DFT results

| Formula | Space group | System | Method | Remark | Result | experiment |
|---|---|---|---|---|---|---|
| trigonal Ge2 Si1 | #156 | substitutional As impurity at the Si site (site 3 of 4), 1 in 12 | DFT-PBE | doubtful: it includes the strain energy of another functional's geometry | substitutional energy 0.50 eV | - |
| zinc blende GaAs | #216 | - | r2SCAN+D4 | - | cell volume per atom 22.5 Å³ per atom | volume 22.59 Å³/atom (diffraction) |
| simple cubic Ge | #221 | (0 0 1) slab, 8.1 Å film | RPBE | doubtful: it includes the strain energy of another functional's geometry | surface energy σ 0.35 J/m2 | Ge (Fd-3m): surface energy 1.06 J/m² ({111} implied) |
| WReSe4 | Cm | sheet, 1 layer | DFT-r2SCAN | doubtful: it includes the strain energy of another functional's geometry | formation energy from the elements -0.36 eV per atom | - |
| half-Heusler YPtBi | - | substitutional Ag impurity at the Pt site, 1 in 8 | DFT-r2SCAN | - | unit-cell edge length a 6.736 angstrom; average distance from the dopant site to its 8 nearest neighbors 2.966 angstrom; change in average atomic volume 1.375 % | - |
| orthorhombic As1 Ga4 Sb3 | #38 | - | DFT-HSE06 | - | computed HOMO-LUMO energy gap ΔE_HL 0.061 eV | - |
| hexagonal C1 Mo1 N2 Nb2 | #187 | - | DFT-PBE | - | near-Fermi-level density of states (DOS, window half-width ≈ 0.4 eV) 0.309 states/eV per atom | - |
| MgCoGeO4 | Imma | - | DFT-PBEsol | - | unit-cell edge length a 5.871 angstrom; b-axis length 5.880 angstrom; cell parameter along the c axis 8.334 angstrom | - |
| ZrGe | P63/mmc | (10-10) surface, 6.6 Å film | DFT-PBE | - | mean nearest-neighbour (NN) spacing 2.721 angstrom; vertical distance between the film's topmost and bottommost nuclei 5.171 angstrom; shortest interatomic distance 2.715 angstrom | - |
| tetragonal Ba1 N1 O2 Ta1 | #123 | - | MACE-MPA-0 (machine-learned potential) | - | cell volume per atom 14.3 Å³ per atom | - |
| GaAlPSb | P3m1 | neutral Sb-on-P antisite, 36-atom cell, from the pure elements | DFT-PBE | doubtful: it includes the strain energy of another functional's geometry | ΔE_f 0.64 eV | - |
| hexagonal Ge3 N8 Si3 | #174 | neutral Ge vacancy defect, 42-atom cell | DFT-PBEsol | doubtful | total spin moment m_s of the cell 4 μB; max. atomic spin moment m_s 0.667 μB | - |
| cubic Mg1 S8 Y4 Zn1 | #216 | - | DFT-r2SCAN | - | unit-cell edge length a 11.05 angstrom | - |
| hexagonal N3 Ta1 W2 | #187 | neutral Ta vacancy defect, 24-atom cell, from the pure elements | PET-MAD-S 1.6 (machine-learned potential) | - | ΔE_f -0.42 eV | - |
| monoclinic S3 Se5 Sn4 | #8 | - | PBE+D3(BJ) | - | unit-cell edge length a 13.07 angstrom; b-axis length 7.553 angstrom; cell parameter along the c axis 5.944 angstrom; density 5.466 g/cm^3; mean nearest-neighbour (NN) spacing 2.649 angstrom; cell angle beta (conventional cell) 90.23 ° | - |
| coesite (SiO2) | - | substitutional N impurity at the O site (site 3 of 5), 1 in 16 | PBE0@PBE | - | computed width of the largest electronic gap close to E_F 3.862 eV; computed HOMO-LUMO energy gap ΔE_HL 3.280 eV; total spin moment m_s of the cell 1 μB; max. atomic spin moment m_s 0.296 μB | undoped SiO2 (phase not stated): band gap 9.0 eV (300 K) |